Compound  Space group  System  Theory  Bulk modulus B [GPa]  experimental value
Ca8ZnCdO10  R-3m  -  MACE-MPA-0 (machine-learned potential)  111  -
wurtzite GaAs  P63mc  -  RPBE  54  GaAs (F-43m): bulk modulus = 75.2 GPa (300 K)
SnSiO4  P-421m  -  PET-MAD-S 1.6+D3(BJ) (machine-learned potential)  244  -
Mn2CrS3  C2/m, no. 12  -  MACE-MPA-0 (machine-learned potential)  47  -
PbSrO2  R-3m, no. 166  under 4 GPa  PET-MAD-S 1.6 (machine-learned potential)  110  -
B1 scandium nitride  -  -  DFT (PBEsol)  214  bulk modulus = 221 GPa (powder, synchrotron XRD in a diamond anvil cell to 53.9 GPa)
Al6N5Sb  Cm, no. 8  -  PET-OMat-S (machine-learned potential)  98  -
Al2GaIn4As7  R3m, no. 160  -  MACE-MPA-0 (machine-learned potential)  56  -
Nb3Zr2C2N3  R3m, no. 160  -  PET-OMat-S (machine-learned potential)  254  -
NaMnVF6  P42nm  -  MACE-MPA-0 (machine-learned potential)  67  -
4H-zinc sulfide  P6_3mc, no. 186  input structure: variant 1 in space group P63mc  DFT (PBEsol)  99  ZnS (sphalerite, F-43m): bulk modulus = 76.5 GPa (isothermal)
Fe2PtCo9  P4/mmm  -  MACE-MPA-0 (machine-learned potential)  176  -
GeC (germanium carbide)  R-3m, no. 166  -  PET-OMat-S (machine-learned potential)  124  -
ordered Ge0.125Si0.875C  P3m1, no. 156  -  SevenNet-l3i5 (machine-learned potential)  209  -
TaAlPb2O6  P4/mmm, no. 123  -  DFT (PBEsol)  191  -
V2HfO6  P-3m1, no. 164  -  MACE-MPA-0 (machine-learned potential)  244  -